Formula	Symmetry	Case	Functional	Remark	Result	experiment
GeSi5	I-4m2	-	SCAN	-	E_f 0.01 eV per atom	-
ScPt2Ga	Fm-3m	-	DFT-PBEsol	-	density of states within about 0.2 eV of the Fermi energy 0.443 states/eV per atom; average electron speed at the Fermi level 7.047 10⁵ m/s	-
anatase (titania)	-	-	PET-OMAD-S (machine-learned potential)	-	modulus of rigidity (Hill average) 53.91 GPa; Hill Young's modulus EH 147.8 GPa; νH 0.371; longitudinal sound velocity vl (polycrystalline) 8.185 km/s; vt (polycrystal) 3.711 km/s; Debye temperature ΘD from the average sound velocity 555.3 K	TiO2 (phase not stated): Young's modulus = 280 GPa (typical, dense ceramic); TiO2 (rutile, P42/mnm): shear modulus = 113.1 GPa, Poisson's ratio = 0.277 (single crystal, 298 K, Hill average from single-crystal constants, ultrasonic pulse), longitudinal speed of sound = 9.262 km/s (single crystal, 298 K, Hill average from single-crystal constants, ultrasonic pulse), transverse speed of sound = 5.04 km/s; TiO2 (tetragonal): Debye temperature = 760 K (single crystal)
gamma titanium aluminide	-	+3% biaxial strain in the (001) plane, other dimensions held	DFT-r2SCAN	-	room-temperature resistivity 20.3 μΩ cm	unstrained TiAl (phase not stated): resistivity = 48.5 μΩ cm (fused sample)
zinc-blende indium(III) phosphide	F-43m	+3% uniaxial strain along [001]	GW (G₀W₀@LDA)	-	computed lowest direct band-gap energy E_dir 1.131 eV	unstrained InP (F-43m): band gap = 1.34 eV (298 K)
B11 TiAu	P4/nmm	-	DFT-r2SCAN	-	density of states within about 0.2 eV of the Fermi energy 0.503 states/eV per atom; average electron speed at the Fermi level 4.444 10⁵ m/s	-
RuAgRh2	P3m1	-	SevenNet-0 (machine-learned potential)	-	modulus of rigidity (Hill average) 43.42 GPa; Hill Young's modulus EH 122.1 GPa; single-crystal elastic constant C11 298.3 GPa; single-crystal elastic constant C12 214.7 GPa; single-crystal elastic constant C13 160.6 GPa; single-crystal elastic constant C33 284.6 GPa	-
hafnia (HfO2)	I4_1/amd	on the lattice of TiO2	DFT-PBEsol	without LO-TO splitting	highest-frequency Γ mode without LO–TO splitting 890 cm^-1	unstrained HfO2 (P21/c): highest zone-centre phonon = 773 cm⁻¹ (Raman scattering)